Computed values

## Rb₃Se₂S (P6̄2m), temperature: 300
Boltzmann equation in PET-MAD, on a structure that the potential relaxed and DFT didn't results
relative weight of the Wigner coherence term in κ_lat at 300 K (BTE with an ML interatomic potential): 14.00 %
4-phonon scattering normalised by total scattering for heat-transporting modes at 300 K (phonon Boltzmann equation, MLFF): 10.0 %
cutoff MFP giving half of the total lattice thermal conductivity at 300 K by the BTE with a machine-learned force field: 11.3 nm
lattice thermal conductivity along the a axis at 300 K from the Boltzmann transport equation with a machine learning interatomic potential: 0.86 W/m-K
lattice contribution to the thermal conductivity along b at 300 K (Boltzmann transport, ML interatomic potential): 0.86 W/m-K
c-axis lattice thermal conductivity at 300 K from the Boltzmann transport equation with a machine-learned potential: 0.81 W/m-K

## Sr5Ge2N6 (C2/c), temperature: 300
Boltzmann equation in PET-MAD, on a structure that the potential relaxed and DFT didn't results
relative weight of the Wigner coherence term in κ_lat at 300 K (BTE with an ML interatomic potential): 29.00 %
4-phonon scattering normalised by total scattering for heat-transporting modes at 300 K (phonon Boltzmann equation, MLFF): 9.0 %
cutoff MFP giving half of the total lattice thermal conductivity at 300 K by the BTE with a machine-learned force field: 3.4 nm
lattice thermal conductivity along the a axis at 300 K from the Boltzmann transport equation with a machine learning interatomic potential: 1.44 W/m-K
lattice contribution to the thermal conductivity along b at 300 K (Boltzmann transport, ML interatomic potential): 1.32 W/m-K
c-axis lattice thermal conductivity at 300 K from the Boltzmann transport equation with a machine-learned potential: 1.33 W/m-K

## Ho₂TeSe₂ (Immm), temperature: 300
Boltzmann equation in PET-OMat, on a structure that the potential relaxed and DFT didn't results
relative weight of the Wigner coherence term in κ_lat at 300 K (BTE with an ML interatomic potential): 2.73 %
4-phonon scattering normalised by total scattering for heat-transporting modes at 300 K (phonon Boltzmann equation, MLFF): 19.3 %
cutoff MFP giving half of the total lattice thermal conductivity at 300 K by the BTE with a machine-learned force field: 20.9 nm
lattice thermal conductivity along the a axis at 300 K from the Boltzmann transport equation with a machine learning interatomic potential: 3.42 W/m-K
lattice contribution to the thermal conductivity along b at 300 K (Boltzmann transport, ML interatomic potential): 3.34 W/m-K
c-axis lattice thermal conductivity at 300 K from the Boltzmann transport equation with a machine-learned potential: 1.57 W/m-K

## tetragonal CaWO₄, temperature: 300
Boltzmann equation in PET-MAD, on a structure that the potential relaxed and DFT didn't results
relative weight of the Wigner coherence term in κ_lat at 300 K (BTE with an ML interatomic potential): 13.67 %
4-phonon scattering normalised by total scattering for heat-transporting modes at 300 K (phonon Boltzmann equation, MLFF): 4.9 %
cutoff MFP giving half of the total lattice thermal conductivity at 300 K by the BTE with a machine-learned force field: 8.9 nm
lattice thermal conductivity along the a axis at 300 K from the Boltzmann transport equation with a machine learning interatomic potential: 2.89 W/m-K
lattice contribution to the thermal conductivity along b at 300 K (Boltzmann transport, ML interatomic potential): 2.89 W/m-K
c-axis lattice thermal conductivity at 300 K from the Boltzmann transport equation with a machine-learned potential: 2.49 W/m-K
expt.: thermal conductivity 4.6 W/(m K) (single crystal)

## LaScSe₃ (Pnma), temperature: 300
Boltzmann equation in PET-MAD, on a structure that the potential relaxed and DFT didn't results
relative weight of the Wigner coherence term in κ_lat at 300 K (BTE with an ML interatomic potential): 9.00 %
4-phonon scattering normalised by total scattering for heat-transporting modes at 300 K (phonon Boltzmann equation, MLFF): 9.2 %
cutoff MFP giving half of the total lattice thermal conductivity at 300 K by the BTE with a machine-learned force field: 19.6 nm
lattice thermal conductivity along the a axis at 300 K from the Boltzmann transport equation with a machine learning interatomic potential: 2.47 W/m-K
lattice contribution to the thermal conductivity along b at 300 K (Boltzmann transport, ML interatomic potential): 2.12 W/m-K
c-axis lattice thermal conductivity at 300 K from the Boltzmann transport equation with a machine-learned potential: 1.94 W/m-K

## Rb2HfSi3O9 (P63/m), temperature: 300
Boltzmann equation in PET-MAD, on a structure that the potential relaxed and DFT didn't results
relative weight of the Wigner coherence term in κ_lat at 300 K (BTE with an ML interatomic potential): 36.11 %
4-phonon scattering normalised by total scattering for heat-transporting modes at 300 K (phonon Boltzmann equation, MLFF): 21.0 %
cutoff MFP giving half of the total lattice thermal conductivity at 300 K by the BTE with a machine-learned force field: 2.5 nm
lattice thermal conductivity along the a axis at 300 K from the Boltzmann transport equation with a machine learning interatomic potential: 0.91 W/m-K
lattice contribution to the thermal conductivity along b at 300 K (Boltzmann transport, ML interatomic potential): 0.91 W/m-K
c-axis lattice thermal conductivity at 300 K from the Boltzmann transport equation with a machine-learned potential: 1.07 W/m-K

## Lu₂O₃ (C2/m), temperature: 300, grain: 20
Boltzmann equation in PET-MAD, on a structure that the potential relaxed and DFT didn't results
relative weight of the Wigner coherence term in κ_lat at 300 K (BTE with an ML interatomic potential): 10.75 %
4-phonon scattering normalised by total scattering for heat-transporting modes at 300 K (phonon Boltzmann equation, MLFF): 10.0 %
cutoff MFP giving half of the total lattice thermal conductivity at 300 K by the BTE with a machine-learned force field: 22.5 nm
lattice thermal conductivity along the a axis at 300 K from the Boltzmann transport equation with a machine learning interatomic potential: 3.97 W/m-K
lattice contribution to the thermal conductivity along b at 300 K (Boltzmann transport, ML interatomic potential): 4.84 W/m-K
c-axis lattice thermal conductivity at 300 K from the Boltzmann transport equation with a machine-learned potential: 3.96 W/m-K
expt.: Lu2O3 (Ia-3): thermal conductivity 12.6 W/(m K) (single crystal, undoped)

## MgScBO₄ (Pnma), temperature: 300
Boltzmann equation in PET-MAD, on a structure that the potential relaxed and DFT didn't results
relative weight of the Wigner coherence term in κ_lat at 300 K (BTE with an ML interatomic potential): 13.23 %
4-phonon scattering normalised by total scattering for heat-transporting modes at 300 K (phonon Boltzmann equation, MLFF): 9.0 %
cutoff MFP giving half of the total lattice thermal conductivity at 300 K by the BTE with a machine-learned force field: 11.3 nm
lattice thermal conductivity along the a axis at 300 K from the Boltzmann transport equation with a machine learning interatomic potential: 3.78 W/m-K
lattice contribution to the thermal conductivity along b at 300 K (Boltzmann transport, ML interatomic potential): 7.63 W/m-K
c-axis lattice thermal conductivity at 300 K from the Boltzmann transport equation with a machine-learned potential: 4.00 W/m-K

## Li₃Mg₂SbO₆ (C2/m), temperature: 300
Boltzmann equation in PET-MAD, on a structure that the potential relaxed and DFT didn't results
relative weight of the Wigner coherence term in κ_lat at 300 K (BTE with an ML interatomic potential): 13.93 %
4-phonon scattering normalised by total scattering for heat-transporting modes at 300 K (phonon Boltzmann equation, MLFF): 15.4 %
cutoff MFP giving half of the total lattice thermal conductivity at 300 K by the BTE with a machine-learned force field: 18.4 nm
lattice thermal conductivity along the a axis at 300 K from the Boltzmann transport equation with a machine learning interatomic potential: 5.61 W/m-K
lattice contribution to the thermal conductivity along b at 300 K (Boltzmann transport, ML interatomic potential): 5.65 W/m-K
c-axis lattice thermal conductivity at 300 K from the Boltzmann transport equation with a machine-learned potential: 4.00 W/m-K

## CuMg₂InS₄ (I4̄2m), temperature: 300
Boltzmann equation in PET-MAD, on a structure that the potential relaxed and DFT didn't results
relative weight of the Wigner coherence term in κ_lat at 300 K (BTE with an ML interatomic potential): 2.10 %
4-phonon scattering normalised by total scattering for heat-transporting modes at 300 K (phonon Boltzmann equation, MLFF): 16.7 %
cutoff MFP giving half of the total lattice thermal conductivity at 300 K by the BTE with a machine-learned force field: 122.4 nm
lattice thermal conductivity along the a axis at 300 K from the Boltzmann transport equation with a machine learning interatomic potential: 8.96 W/m-K
lattice contribution to the thermal conductivity along b at 300 K (Boltzmann transport, ML interatomic potential): 8.96 W/m-K
c-axis lattice thermal conductivity at 300 K from the Boltzmann transport equation with a machine-learned potential: 6.91 W/m-K

## SnS (Pnma), temperature: 300
Boltzmann equation in PET-MAD, on a structure that the potential relaxed and DFT didn't results
relative weight of the Wigner coherence term in κ_lat at 300 K (BTE with an ML interatomic potential): 5.10 %
4-phonon scattering normalised by total scattering for heat-transporting modes at 300 K (phonon Boltzmann equation, MLFF): 8.8 %
cutoff MFP giving half of the total lattice thermal conductivity at 300 K by the BTE with a machine-learned force field: 8.9 nm
lattice thermal conductivity along the a axis at 300 K from the Boltzmann transport equation with a machine learning interatomic potential: 0.96 W/m-K
lattice contribution to the thermal conductivity along b at 300 K (Boltzmann transport, ML interatomic potential): 4.04 W/m-K
c-axis lattice thermal conductivity at 300 K from the Boltzmann transport equation with a machine-learned potential: 1.81 W/m-K
expt.: thermal conductivity 2.42 W/(m K) (single crystal, 300 K, light flash and DSC), thermal conductivity 1.23 W/(m K) (polycrystal, 295 K, less the electrons' part, laser flash)

## orthorhombic CaTiO3 (Pnma), temperature: 300
Boltzmann equation in PET-MAD, on a structure that the potential relaxed and DFT didn't results
relative weight of the Wigner coherence term in κ_lat at 300 K (BTE with an ML interatomic potential): 30.76 %
4-phonon scattering normalised by total scattering for heat-transporting modes at 300 K (phonon Boltzmann equation, MLFF): 15.1 %
cutoff MFP giving half of the total lattice thermal conductivity at 300 K by the BTE with a machine-learned force field: 2.8 nm
lattice thermal conductivity along the a axis at 300 K from the Boltzmann transport equation with a machine learning interatomic potential: 4.72 W/m-K
lattice contribution to the thermal conductivity along b at 300 K (Boltzmann transport, ML interatomic potential): 4.56 W/m-K
c-axis lattice thermal conductivity at 300 K from the Boltzmann transport equation with a machine-learned potential: 4.19 W/m-K
expt.: thermal conductivity 4.06 W/(m K) (polycrystal, 95.2% dense, 320 K, less the electrons' part, laser flash), thermal conductivity 0.0473 W/(cm K), or 4.73 W/(m K) (317.8 K)

## Sr₂Ge₃O₈ (P6₃mc), temperature: 300
Boltzmann equation in PET-MAD, on a structure that the potential relaxed and DFT didn't results
relative weight of the Wigner coherence term in κ_lat at 300 K (BTE with an ML interatomic potential): 17.47 %
4-phonon scattering normalised by total scattering for heat-transporting modes at 300 K (phonon Boltzmann equation, MLFF): 3.7 %
cutoff MFP giving half of the total lattice thermal conductivity at 300 K by the BTE with a machine-learned force field: 17.8 nm
lattice thermal conductivity along the a axis at 300 K from the Boltzmann transport equation with a machine learning interatomic potential: 3.17 W/m-K
lattice contribution to the thermal conductivity along b at 300 K (Boltzmann transport, ML interatomic potential): 3.17 W/m-K
c-axis lattice thermal conductivity at 300 K from the Boltzmann transport equation with a machine-learned potential: 2.57 W/m-K

## NaGeHAs₂O₈ (Pc), temperature: 300
Boltzmann equation in PET-MAD, on a structure that the potential relaxed and DFT didn't results
relative weight of the Wigner coherence term in κ_lat at 300 K (BTE with an ML interatomic potential): 21.00 %
4-phonon scattering normalised by total scattering for heat-transporting modes at 300 K (phonon Boltzmann equation, MLFF): 16.0 %
cutoff MFP giving half of the total lattice thermal conductivity at 300 K by the BTE with a machine-learned force field: 17.7 nm
lattice thermal conductivity along the a axis at 300 K from the Boltzmann transport equation with a machine learning interatomic potential: 3.81 W/m-K
lattice contribution to the thermal conductivity along b at 300 K (Boltzmann transport, ML interatomic potential): 2.06 W/m-K
c-axis lattice thermal conductivity at 300 K from the Boltzmann transport equation with a machine-learned potential: 2.63 W/m-K

## LuAgTe₂ (P3m1), temperature: 300
Boltzmann equation in PET-MAD, on a structure that the potential relaxed and DFT didn't results
relative weight of the Wigner coherence term in κ_lat at 300 K (BTE with an ML interatomic potential): 16.65 %
4-phonon scattering normalised by total scattering for heat-transporting modes at 300 K (phonon Boltzmann equation, MLFF): 23.7 %
cutoff MFP giving half of the total lattice thermal conductivity at 300 K by the BTE with a machine-learned force field: 13.0 nm
lattice thermal conductivity along the a axis at 300 K from the Boltzmann transport equation with a machine learning interatomic potential: 0.76 W/m-K
lattice contribution to the thermal conductivity along b at 300 K (Boltzmann transport, ML interatomic potential): 0.76 W/m-K
c-axis lattice thermal conductivity at 300 K from the Boltzmann transport equation with a machine-learned potential: 0.47 W/m-K

## chalcopyrite AgGaSe₂ (I4̄2d), temperature: 300
Boltzmann equation in PET-MAD, on a structure that the potential relaxed and DFT didn't results
relative weight of the Wigner coherence term in κ_lat at 300 K (BTE with an ML interatomic potential): 12.80 %
4-phonon scattering normalised by total scattering for heat-transporting modes at 300 K (phonon Boltzmann equation, MLFF): 26.6 %
cutoff MFP giving half of the total lattice thermal conductivity at 300 K by the BTE with a machine-learned force field: 10.2 nm
lattice thermal conductivity along the a axis at 300 K from the Boltzmann transport equation with a machine learning interatomic potential: 0.99 W/m-K
lattice contribution to the thermal conductivity along b at 300 K (Boltzmann transport, ML interatomic potential): 0.99 W/m-K
c-axis lattice thermal conductivity at 300 K from the Boltzmann transport equation with a machine-learned potential: 0.81 W/m-K
expt.: thermal conductivity 1.1 W/(m K) (single crystal, in the basal plane), thermal conductivity 1 W/(m K) (single crystal, along c)

## Ni3TeO6 (Ia-3), temperature: 300
Boltzmann equation in PET-OMat, on a structure that the potential relaxed and DFT didn't results
relative weight of the Wigner coherence term in κ_lat at 300 K (BTE with an ML interatomic potential): 13.94 %
4-phonon scattering normalised by total scattering for heat-transporting modes at 300 K (phonon Boltzmann equation, MLFF): 6.3 %
cutoff MFP giving half of the total lattice thermal conductivity at 300 K by the BTE with a machine-learned force field: 63.7 nm
lattice thermal conductivity along the a axis at 300 K from the Boltzmann transport equation with a machine learning interatomic potential: 5.40 W/m-K
lattice contribution to the thermal conductivity along b at 300 K (Boltzmann transport, ML interatomic potential): 5.40 W/m-K
c-axis lattice thermal conductivity at 300 K from the Boltzmann transport equation with a machine-learned potential: 5.40 W/m-K

## CuInTe2 (I-42d), temperature: 300
Boltzmann equation in PET-MAD, on a structure that the potential relaxed and DFT didn't results
relative weight of the Wigner coherence term in κ_lat at 300 K (BTE with an ML interatomic potential): 1.61 %
4-phonon scattering normalised by total scattering for heat-transporting modes at 300 K (phonon Boltzmann equation, MLFF): 18.8 %
cutoff MFP giving half of the total lattice thermal conductivity at 300 K by the BTE with a machine-learned force field: 142.6 nm
lattice thermal conductivity along the a axis at 300 K from the Boltzmann transport equation with a machine learning interatomic potential: 8.72 W/m-K
lattice contribution to the thermal conductivity along b at 300 K (Boltzmann transport, ML interatomic potential): 8.72 W/m-K
c-axis lattice thermal conductivity at 300 K from the Boltzmann transport equation with a machine-learned potential: 8.31 W/m-K
expt.: thermal conductivity 4.9 W/(m K) (chalcopyrite, 300 K)

## PbS₂ (Fd3̄m), temperature: 300
Boltzmann equation in PET-MAD, on a structure that the potential relaxed and DFT didn't results
relative weight of the Wigner coherence term in κ_lat at 300 K (BTE with an ML interatomic potential): 8.87 %
4-phonon scattering normalised by total scattering for heat-transporting modes at 300 K (phonon Boltzmann equation, MLFF): 6.5 %
cutoff MFP giving half of the total lattice thermal conductivity at 300 K by the BTE with a machine-learned force field: 42.2 nm
lattice thermal conductivity along the a axis at 300 K from the Boltzmann transport equation with a machine learning interatomic potential: 2.87 W/m-K
lattice contribution to the thermal conductivity along b at 300 K (Boltzmann transport, ML interatomic potential): 2.87 W/m-K
c-axis lattice thermal conductivity at 300 K from the Boltzmann transport equation with a machine-learned potential: 2.87 W/m-K

## ordered Mg₀.₇₅Zn₀.₂₅S (P4̄3m), temperature: 300
Boltzmann equation in PET-MAD, on a structure that the potential relaxed and DFT didn't results
relative weight of the Wigner coherence term in κ_lat at 300 K (BTE with an ML interatomic potential): 1.45 %
4-phonon scattering normalised by total scattering for heat-transporting modes at 300 K (phonon Boltzmann equation, MLFF): 8.9 %
cutoff MFP giving half of the total lattice thermal conductivity at 300 K by the BTE with a machine-learned force field: 101.0 nm
lattice thermal conductivity along the a axis at 300 K from the Boltzmann transport equation with a machine learning interatomic potential: 21.41 W/m-K
lattice contribution to the thermal conductivity along b at 300 K (Boltzmann transport, ML interatomic potential): 21.41 W/m-K
c-axis lattice thermal conductivity at 300 K from the Boltzmann transport equation with a machine-learned potential: 21.41 W/m-K

## FeSi₄P₄ (P1), temperature: 300
Boltzmann equation in PET-MAD, on a structure that the potential relaxed and DFT didn't results
relative weight of the Wigner coherence term in κ_lat at 300 K (BTE with an ML interatomic potential): 0.14 %
4-phonon scattering normalised by total scattering for heat-transporting modes at 300 K (phonon Boltzmann equation, MLFF): 2.5 %
cutoff MFP giving half of the total lattice thermal conductivity at 300 K by the BTE with a machine-learned force field: 182.3 nm
lattice thermal conductivity along the a axis at 300 K from the Boltzmann transport equation with a machine learning interatomic potential: 53.12 W/m-K
lattice contribution to the thermal conductivity along b at 300 K (Boltzmann transport, ML interatomic potential): 53.51 W/m-K
c-axis lattice thermal conductivity at 300 K from the Boltzmann transport equation with a machine-learned potential: 51.09 W/m-K

## β-B₂O₃ (Cmc2₁), temperature: 300
Boltzmann equation in PET-MAD, on a structure that the potential relaxed and DFT didn't results
relative weight of the Wigner coherence term in κ_lat at 300 K (BTE with an ML interatomic potential): 0.36 %
4-phonon scattering normalised by total scattering for heat-transporting modes at 300 K (phonon Boltzmann equation, MLFF): 1.8 %
cutoff MFP giving half of the total lattice thermal conductivity at 300 K by the BTE with a machine-learned force field: 138.2 nm
lattice thermal conductivity along the a axis at 300 K from the Boltzmann transport equation with a machine learning interatomic potential: 111.18 W/m-K
lattice contribution to the thermal conductivity along b at 300 K (Boltzmann transport, ML interatomic potential): 92.04 W/m-K
c-axis lattice thermal conductivity at 300 K from the Boltzmann transport equation with a machine-learned potential: 104.50 W/m-K
expt.: B2O3 (amorphous): thermal conductivity 0.58 W/(m K) (300 K)

## wurtzite-derived MgGeN₂, temperature: 300
Boltzmann equation in PET-MAD, on a structure that the potential relaxed and DFT didn't results
relative weight of the Wigner coherence term in κ_lat at 300 K (BTE with an ML interatomic potential): 0.40 %
4-phonon scattering normalised by total scattering for heat-transporting modes at 300 K (phonon Boltzmann equation, MLFF): 1.9 %
cutoff MFP giving half of the total lattice thermal conductivity at 300 K by the BTE with a machine-learned force field: 244.6 nm
lattice thermal conductivity along the a axis at 300 K from the Boltzmann transport equation with a machine learning interatomic potential: 61.88 W/m-K
lattice contribution to the thermal conductivity along b at 300 K (Boltzmann transport, ML interatomic potential): 60.30 W/m-K
c-axis lattice thermal conductivity at 300 K from the Boltzmann transport equation with a machine-learned potential: 67.98 W/m-K

## Li₂BeSiS₄ (Pc), temperature: 300
Boltzmann equation in PET-MAD, on a structure that the potential relaxed and DFT didn't results
relative weight of the Wigner coherence term in κ_lat at 300 K (BTE with an ML interatomic potential): 1.26 %
4-phonon scattering normalised by total scattering for heat-transporting modes at 300 K (phonon Boltzmann equation, MLFF): 8.7 %
cutoff MFP giving half of the total lattice thermal conductivity at 300 K by the BTE with a machine-learned force field: 127.0 nm
lattice thermal conductivity along the a axis at 300 K from the Boltzmann transport equation with a machine learning interatomic potential: 12.60 W/m-K
lattice contribution to the thermal conductivity along b at 300 K (Boltzmann transport, ML interatomic potential): 12.93 W/m-K
c-axis lattice thermal conductivity at 300 K from the Boltzmann transport equation with a machine-learned potential: 12.80 W/m-K

## SrAl(BO₃)F₂ (P6̄2c), temperature: 300
Boltzmann equation in PET-MAD, on a structure that the potential relaxed and DFT didn't results
relative weight of the Wigner coherence term in κ_lat at 300 K (BTE with an ML interatomic potential): 14.47 %
4-phonon scattering normalised by total scattering for heat-transporting modes at 300 K (phonon Boltzmann equation, MLFF): 18.7 %
cutoff MFP giving half of the total lattice thermal conductivity at 300 K by the BTE with a machine-learned force field: 3.5 nm
lattice thermal conductivity along the a axis at 300 K from the Boltzmann transport equation with a machine learning interatomic potential: 2.38 W/m-K
lattice contribution to the thermal conductivity along b at 300 K (Boltzmann transport, ML interatomic potential): 2.38 W/m-K
c-axis lattice thermal conductivity at 300 K from the Boltzmann transport equation with a machine-learned potential: 2.20 W/m-K

## ordered Cd₀.₅Zn₀.₅S (I4̄2d), temperature: 300, grain: 20
Boltzmann equation in PET-MAD, on a structure that the potential relaxed and DFT didn't results
relative weight of the Wigner coherence term in κ_lat at 300 K (BTE with an ML interatomic potential): 1.45 %
4-phonon scattering normalised by total scattering for heat-transporting modes at 300 K (phonon Boltzmann equation, MLFF): 21.3 %
cutoff MFP giving half of the total lattice thermal conductivity at 300 K by the BTE with a machine-learned force field: 178.7 nm
lattice thermal conductivity along the a axis at 300 K from the Boltzmann transport equation with a machine learning interatomic potential: 9.90 W/m-K
lattice contribution to the thermal conductivity along b at 300 K (Boltzmann transport, ML interatomic potential): 9.90 W/m-K
c-axis lattice thermal conductivity at 300 K from the Boltzmann transport equation with a machine-learned potential: 8.60 W/m-K

## BeGa₂O₄ (Pnma), temperature: 300
Boltzmann equation in PET-OMat, on a structure that the potential relaxed and DFT didn't results
relative weight of the Wigner coherence term in κ_lat at 300 K (BTE with an ML interatomic potential): 6.00 %
4-phonon scattering normalised by total scattering for heat-transporting modes at 300 K (phonon Boltzmann equation, MLFF): 7.0 %
cutoff MFP giving half of the total lattice thermal conductivity at 300 K by the BTE with a machine-learned force field: 37.1 nm
lattice thermal conductivity along the a axis at 300 K from the Boltzmann transport equation with a machine learning interatomic potential: 5.39 W/m-K
lattice contribution to the thermal conductivity along b at 300 K (Boltzmann transport, ML interatomic potential): 8.34 W/m-K
c-axis lattice thermal conductivity at 300 K from the Boltzmann transport equation with a machine-learned potential: 10.27 W/m-K

## K3SbS3 (P213), temperature: 300
Boltzmann equation in PET-MAD, on a structure that the potential relaxed and DFT didn't results
relative weight of the Wigner coherence term in κ_lat at 300 K (BTE with an ML interatomic potential): 44.15 %
4-phonon scattering normalised by total scattering for heat-transporting modes at 300 K (phonon Boltzmann equation, MLFF): 12.7 %
cutoff MFP giving half of the total lattice thermal conductivity at 300 K by the BTE with a machine-learned force field: 6.5 nm
lattice thermal conductivity along the a axis at 300 K from the Boltzmann transport equation with a machine learning interatomic potential: 0.37 W/m-K
lattice contribution to the thermal conductivity along b at 300 K (Boltzmann transport, ML interatomic potential): 0.37 W/m-K
c-axis lattice thermal conductivity at 300 K from the Boltzmann transport equation with a machine-learned potential: 0.37 W/m-K

## LiAsO₃ (C2/c), temperature: 300
Boltzmann equation in PET-OMat, on a structure that the potential relaxed and DFT didn't results
relative weight of the Wigner coherence term in κ_lat at 300 K (BTE with an ML interatomic potential): 11.01 %
4-phonon scattering normalised by total scattering for heat-transporting modes at 300 K (phonon Boltzmann equation, MLFF): 14.3 %
cutoff MFP giving half of the total lattice thermal conductivity at 300 K by the BTE with a machine-learned force field: 22.4 nm
lattice thermal conductivity along the a axis at 300 K from the Boltzmann transport equation with a machine learning interatomic potential: 3.00 W/m-K
lattice contribution to the thermal conductivity along b at 300 K (Boltzmann transport, ML interatomic potential): 3.13 W/m-K
c-axis lattice thermal conductivity at 300 K from the Boltzmann transport equation with a machine-learned potential: 5.81 W/m-K

## CdBeSe₂ (I4̄2d), temperature: 300
Boltzmann equation in PET-MAD, on a structure that the potential relaxed and DFT didn't results
relative weight of the Wigner coherence term in κ_lat at 300 K (BTE with an ML interatomic potential): 1.57 %
4-phonon scattering normalised by total scattering for heat-transporting modes at 300 K (phonon Boltzmann equation, MLFF): 9.6 %
cutoff MFP giving half of the total lattice thermal conductivity at 300 K by the BTE with a machine-learned force field: 171.7 nm
lattice thermal conductivity along the a axis at 300 K from the Boltzmann transport equation with a machine learning interatomic potential: 8.11 W/m-K
lattice contribution to the thermal conductivity along b at 300 K (Boltzmann transport, ML interatomic potential): 8.11 W/m-K
c-axis lattice thermal conductivity at 300 K from the Boltzmann transport equation with a machine-learned potential: 6.63 W/m-K

## BeHgSi2As4 (I-4), temperature: 300
Boltzmann equation in PET-MAD, on a structure that the potential relaxed and DFT didn't results
relative weight of the Wigner coherence term in κ_lat at 300 K (BTE with an ML interatomic potential): 0.45 %
4-phonon scattering normalised by total scattering for heat-transporting modes at 300 K (phonon Boltzmann equation, MLFF): 12.9 %
cutoff MFP giving half of the total lattice thermal conductivity at 300 K by the BTE with a machine-learned force field: 206.4 nm
lattice thermal conductivity along the a axis at 300 K from the Boltzmann transport equation with a machine learning interatomic potential: 11.77 W/m-K
lattice contribution to the thermal conductivity along b at 300 K (Boltzmann transport, ML interatomic potential): 11.77 W/m-K
c-axis lattice thermal conductivity at 300 K from the Boltzmann transport equation with a machine-learned potential: 9.80 W/m-K

## AlO(OH) (Pmn21), temperature: 300, grain: 20
Boltzmann equation in PET-MAD, on a structure that the potential relaxed and DFT didn't results
relative weight of the Wigner coherence term in κ_lat at 300 K (BTE with an ML interatomic potential): 1.25 %
4-phonon scattering normalised by total scattering for heat-transporting modes at 300 K (phonon Boltzmann equation, MLFF): 4.6 %
cutoff MFP giving half of the total lattice thermal conductivity at 300 K by the BTE with a machine-learned force field: 21.5 nm
lattice thermal conductivity along the a axis at 300 K from the Boltzmann transport equation with a machine learning interatomic potential: 34.19 W/m-K
lattice contribution to the thermal conductivity along b at 300 K (Boltzmann transport, ML interatomic potential): 20.80 W/m-K
c-axis lattice thermal conductivity at 300 K from the Boltzmann transport equation with a machine-learned potential: 23.19 W/m-K
expt.: thermal conductivity 10.9 W/(m K) (polycrystal, 295 K, time-domain thermoreflectance)